Computed values

HfPtS2Se2 (P3m1, no. 156), neutral S_Se defect (next to 3 Hf), supercell of 24 atoms | r²SCAN+D3(BJ) | average nearest-neighbor outward relaxation at the defect site: -0.021 angstrom | maximum host-atom displacement: 0.021 angstrom
Ru4PdSi5 (110) (P4/mmm, no. 123), slab thickness = 4.1 Å | DFT-r2SCAN (remark: doubtful) | density of states within about 0.2 eV of the Fermi energy: 0.507 states/eV per atom
orthorhombic black P | vdW-DF2 | mean atomic volume: 22.7 Å3/atom; vs lab value: volume = 19.03 Å³/atom (293 K, diffraction)
Mn7As2P2 (Amm2, no. 38) | PET-OMat-S (machine-learned potential) | enthalpy of formation: -0.34 eV/atom
W3MoSe7Te (Pm, no. 6), neutral Vac_W defect (site 3 of 3), supercell of 24 atoms | r²SCAN+D3(BJ) | average nearest-neighbor outward relaxation at the defect site: 0.008 angstrom | maximum host-atom displacement: 0.482 angstrom
Ti5Ni5Ge6 (Pm, no. 6), neutral Ge_Ni defect (site 2 of 4), supercell of 32 atoms | DFT-HSE06 | density of states within about 0.4 eV of the Fermi energy: 0.380 states/eV per atom
ZnS (P3m1, no. 156) | WC | calculated largest gap near E_F: 1.912 eV | calculated HOMO-LUMO gap: 1.912 eV; vs lab value: ZnS (β, F-43m): band gap = 3.6 eV (0 K)
Co5Ag2Cu (P3m1, no. 156), Cd_Ag defect (next to 6 Ag and 6 Co), 12.5% Cd doping | DFT-PBEsol | unit-cell parameter a: 2.588 angstrom | length of lattice vector c: 16.94 angstrom | ⟨d⟩ from the doped site to its 12 NNs: 2.674 angstrom | per-atom volume change ΔV/V_0: 0.391 %
Ag2HgSiSe3Te (Cm, no. 8), S_Se defect (site 2 of 2), substitution level 1/12 | PET-OMAD-S (machine-learned potential) | substitution energy E_sub: -0.20 eV
PtAu (Cmmm), (100) surface, 8.3 Å film | WC (remark: doubtful: it includes the strain energy of another functional's geometry) | γ_surf: 2.09 J m-2
n = 2 Ruddlesden–Popper Sr3Ti2O7, W_Sr defect (12-fold site), substitution level 1/12 | r²SCAN+rVV10 (remark: doubtful: the moment doesn't fit the electron count, so bands are partly filled on this k-mesh) | net spin magnetization integrated over the cell: 3.556 μB | largest atomic spin magnetic moment: 1.604 μB
KAgZrF6 (P312) | DFT-HSE06 | unit-cell parameter a: 6.112 angstrom | length of lattice vector c: 5.361 angstrom